half-Heusler ZrNiSn (F-43m, cubic), temperature: 300 by Boltzmann equation in the hybrid HSE06 => average lattice thermal conductivity at room temperature from the Boltzmann transport equation (HSE06) 18.15 W/mK, κL along the lowest-κ direction at room temperature (HSE06, BTE) 18.15 W/mK, lattice thermal conductivity anisotropy ratio κ_max/κ_min at room temperature (BTE, HSE06) 1.00, mean relative phonon linewidth at room temperature (BTE, HSE06) 0.50 %, HSE06 BTE fraction of phonon thermal conductivity arising from intermode tunneling at room temperature 1.00 %; vs expt.: thermal conductivity = 8.8 W/(m K) (half-Heusler, 298 K)
KBaBi (P6₃/mmc, hexagonal) by r2SCAN+rVV10 => shear modulus G 14 GPa, modulus of elasticity in tension 35 GPa
Nb₂Mo (I4/mmm, tetragonal), spin-orbit: if heavy by r2SCAN => ρph(300 K) along the best-conducting direction (r2SCAN, SOC-corrected where applicable) 9.04 μΩ cm, maximum-to-minimum directional resistivity ratio from r2SCAN with any spin-orbit coupling correction 1.41, r2SCAN Ziman electron-phonon resistivity at 77 K, SOC-corrected where applicable 1.38 μΩ cm, r2SCAN phonon-limited temperature coefficient of resistivity α at room temperature with any correction for spin-orbit coupling 0.368 % per K, τ_Drude (300 K, r2SCAN, SOC-corrected where applicable) 8.8 fs, unscreened plasma frequency (r2SCAN, spin-orbit corrected where applicable) 7.46 eV
BiSbTe₄ (Cm, monoclinic) by r2SCAN+rVV10 => formation energy -0.1 eV atom⁻¹
Sr₂Rh₃Ir₂B₄ (Fddd, orthorhombic) by r2SCAN => formation energy -0.7 eV atom⁻¹
CsAgCdTe2 (Pnma), (210) surface by r2SCAN+rVV10 => surface energy σ 0.4 J m⁻²
rutile TiO₂ by r2SCAN+U => calculated Eg^dir 2.38 eV; vs expt.: smallest direct gap = 3.2 eV (rutile)
K₄Ca₄Mn₈Sn₃Sb₅ (P4mm, tetragonal) by r2SCAN => formation energy -0.6 eV atom⁻¹
K2BaHgSb2 (Pmc21) by PBE0 => calculated Eg^dir 0.70 eV, volumetric mass density 4.91 g cm⁻³
ZnAl (R-3m, rhombohedral) by r2SCAN => volumetric mass density 5.03 g cm⁻³, energy above the lowest-energy combination of other phases 24 meV/atom, E_coh per atom 2.51 eV atom⁻¹, DOS at EF 0.29 per eV per atom
Bi₂MgTiO₆ (R3, rhombohedral) by HSE06 => calculated Eg^dir 4.25 eV, bandgap calculated with spin–orbit coupling (SOC) 3.82 eV, volumetric mass density 7.70 g cm⁻³, energy above the lowest-energy combination of other phases 25 meV/atom
PaB12 (P63/mmc), (10-12) surface by r2SCAN => surface energy σ 2.5 J m⁻²
B₂₂P₃S₄ (R-3m, rhombohedral) by r2SCAN => formation energy -0.4 eV atom⁻¹
C10H17 (P-1), scheme: MBD, parts: chains by HSE06+MBD (on r2SCAN+D3's structures) => interchain binding energy (HSE06+MBD) 65 meV/Å
TlIn₅P₆ (P31m, trigonal), (11-20) slab by r2SCAN+rVV10 => surface energy σ 0.7 J m⁻²
Fe₅B₂Bi (I4/mcm, tetragonal) by r2SCAN => volumetric mass density 8.53 g cm⁻³, energy above the lowest-energy combination of other phases 277 meV/atom, E_coh per atom 4.65 eV atom⁻¹, DOS at EF 0.50 per eV per atom
FeF₄ (R-3c, rhombohedral) by r2SCAN+U => formation energy -2.1 eV atom⁻¹
ScIrTe (F-43m, cubic) by r2SCAN => calculated band gap 0.0 eV
K₃Na₃Sc₂In₄O₁₂ (P-3m1, trigonal) by HSE06, with r2SCAN's spin-orbit correction => calculated absorber energy bandgap (Eg) in the photodiode 3.83 eV
Hf₂₇N₂₆ (Fm-3m, cubic) by r2SCAN => ωp,mid/ωp,max (principal values) 1, planar-surface αs 20 %, luminous transmittance in daylight (10 nm film) 44 %, quasi-static Q_LSPR (−ε1/ε2) at 633 nm 2.20, optical reflectivity at a wavelength of 633 nm 83 %, absolute reflectance anisotropy between polarizations at 633 nm 0 points
MnIrSi₃ (Pbcn, orthorhombic) by PBEsol => shear modulus G 124 GPa, modulus of elasticity in tension 313 GPa
Pt₂TiO₆ (P2/m, monoclinic), (100) slab by r2SCAN (remark: may be polar) => surface energy σ 0.6 J m⁻²
Sn₄WO₁₁ (P-1, triclinic) by r2SCAN => net spin moment 0.0 Bohr magnetons per atom
Fe₄O₅ (Cmcm, orthorhombic) by r2SCANh => volume per atom 10 Å^3/atom; vs expt.: volume = 9.94 Å³/atom (diffraction)
KMgHF₂ (Pmma, orthorhombic) by r2SCAN => electronic contribution to the dielectric constant from r2SCAN 2.33
ordered MoGe₀.₅Si₀.₅ (P-6m2, hexagonal), (10-10) slab by r2SCAN => surface energy σ 2.3 J m⁻²
RuSi₂Se₂ (P2₁/c, monoclinic) by r2SCAN+rVV10 => net spin moment 0.0 Bohr magnetons per atom
Gd₂CoOsB₄ (P2₁/m, monoclinic) by r2SCAN => volume per atom 12 Å^3/atom
Mn₃P (I4mm, tetragonal) by r2SCAN => shear modulus G 40 GPa, modulus of elasticity in tension 105 GPa
RbSr₂BiO₅ (Immm, orthorhombic), (100) slab by r2SCAN => surface energy σ 0.7 J m⁻²
Co₃P (Pnma, orthorhombic), (201) slab by r2SCAN => WF 4.6 eV
In₄S₃ (Pnnm, orthorhombic), temperature: 300 by derived from AMSET without the carriers' screening of phonons (r2SCAN's bands fitted to HSE06's, with spin-orbit coupling), and from the phonons' Boltzmann equation (r2SCAN) => maximum p-type thermoelectric figure of merit at 600 K (κL scaled from 300 K) 0.5